Computed values

With HSE06@PBE, we obtain for rhombohedral NbTa3Li2Na2O12 (space group #146) a calculated E_gap of 5.12 eV.
Calculations on InAl2P3 (space group P3m1) (-1% uniaxial strain along [1-100]) with DFT-PBEsol yield a calculated E_gap of 1.11 eV.
With HSE06@PBE, we obtain for rhombohedral NbLi2AsO6 (space group #148) a calculated E_gap of 4.08 eV.
Calculations on cubic Al2RhFe (space group #225) (on the lattice of LiRhAl2) with DFT-PBEsol yield a calculated E_gap of 0.00 eV.
With PBE0, we obtain for AsSbO4 (space group Pnna) a calculated E_gap of 4.19 eV.
Calculations on monoclinic Ti2V2Si3Pd (space group #6) (+2% uniaxial strain along [001]) with DFT-PBEsol yield a calculated E_gap of 0.00 eV.
Calculations on monoclinic Sn2CuAg5 (space group #6) with DFT-r2SCAN yield a calculated E_gap of 0.00 eV.
With DFT-r2SCAN, we obtain for SnGeSi (space group Imm2) (+3% uniaxial strain along [100], other dimensions held) a calculated E_gap of 0.00 eV.
With DFT-PBE, we obtain for tetragonal NiCo3Si8 (space group #139) (+0.75% uniaxial strain along [110]) a calculated E_gap of 0.00 eV.
With HSE06@PBE, we obtain for an isolated sheet of WS2 (tungsten disulphide) (+0.5% biaxial strain in its plane) a calculated E_gap of 2.26 eV.
Calculations on YGa2AlN4 (space group P-42m) with DFT (LDA) yield a calculated E_gap of 1.51 eV.
Calculations on trigonal CdPbS2 (space group #156) with DFT-PBE yield a calculated E_gap of 1.26 eV.
Calculations on In4Se3S (space group P3m1) with HSE06@PBE yield a calculated E_gap of 1.11 eV.
With SCAN, we obtain for L12 Ni3Pt (space group #221) a calculated E_gap of 0.00 eV.
Calculations on Li3LaPBi (space group P3m1) with DFT-HSE06 yield a calculated E_gap of 0.37 eV.
Calculations on K3Ag3Bi2 (space group P-6m2) with HSE06+D4 yield a calculated E_gap of 0.00 eV.
With GW (G₀W₀@PBE), we obtain for 2H-CuScO2 (space group P63/mmc) a calculated E_gap of 3.45 eV. When CuScO2 (phase not stated) is measured, the band gap is 3.5 eV.
Calculations on cubic AlB3As4 (space group #215) (on the lattice of AlB3P4) with DFT-PBEsol yield a calculated E_gap of 0.52 eV.
With DFT-PBEsol, we obtain for rhombohedral Si7C4Ge3 (space group #160) (at 3 GPa) a calculated E_gap of 0.00 eV.
Calculations on orthorhombic Ta2O5 (tantala) (space group #65) (+0.8% biaxial strain in the (001) plane) with DFT-r2SCAN yield a calculated E_gap of 2.63 eV. Experiment gives unstrained Ta2O5 (phase not stated) a band gap of 4.0 eV.
With DFT-r2SCAN, we obtain for ThB12 (space group Fm-3m) (at 2.5 GPa) a calculated E_gap of 0.00 eV.
Calculations on LiGaSe2 (space group R3m) with DFT-HSE06 yield a calculated E_gap of 0.92 eV. In the lab, LiGaSe2 (Pna21) shows a band gap of 3.65 eV (single crystal, 298 K).
With rev-vdW-DF2, we obtain for Sn3Se4Te2 (space group P-3m1) a calculated E_gap of 0.00 eV.
Calculations on orthorhombic Zr2PbBaO6 (space group #25) with r2SCAN0 yield a calculated E_gap of 5.92 eV.
Calculations on Ga4As3 (space group R-3m) with DFT (LDA) yield a calculated E_gap of 0.00 eV.
Calculations on monoclinic CuYSe2 (space group #14) (+3% biaxial strain in the (100) plane) with DFT (LDA) yield a calculated E_gap of 0.59 eV.
With HSE06@PBE, we obtain for ZrPtS4 (space group C2/m) (-0.75% biaxial strain in the (100) plane) a calculated E_gap of 1.04 eV.
With PBE+D3(BJ), we obtain for hexagonal CsCdBr3 (caesium cadmium bromide) (space group #194) (-1% uniaxial strain along [11-20]) a calculated E_gap of 2.89 eV. In the lab, unstrained CsCdBr3 (P63/mmc) shows an optical gap of 4.1 eV (experimental value quoted from earlier work).
With GW (G₀W₀@PBE), we obtain for cubic WO3 (tungsten(VI) oxide) (space group #221) a calculated E_gap of 1.08 eV. Experimentally, WO3 (P21/c) has a band gap of 2.6 eV.
Calculations on tetragonal GeSb2Te4 (GST124) (space group #119) (at 2 GPa) with LAK yield a calculated E_gap of 0.00 eV.
With DFT-PBE, we obtain for an isolated sheet of TiZrSe4 (+0.5% biaxial strain in its plane) a calculated E_gap of 0.00 eV.
With DFT-PBE, we obtain for cubic FeHfSe (space group #216) (+2.4% uniaxial strain along [111], other dimensions held) a calculated E_gap of 0.00 eV.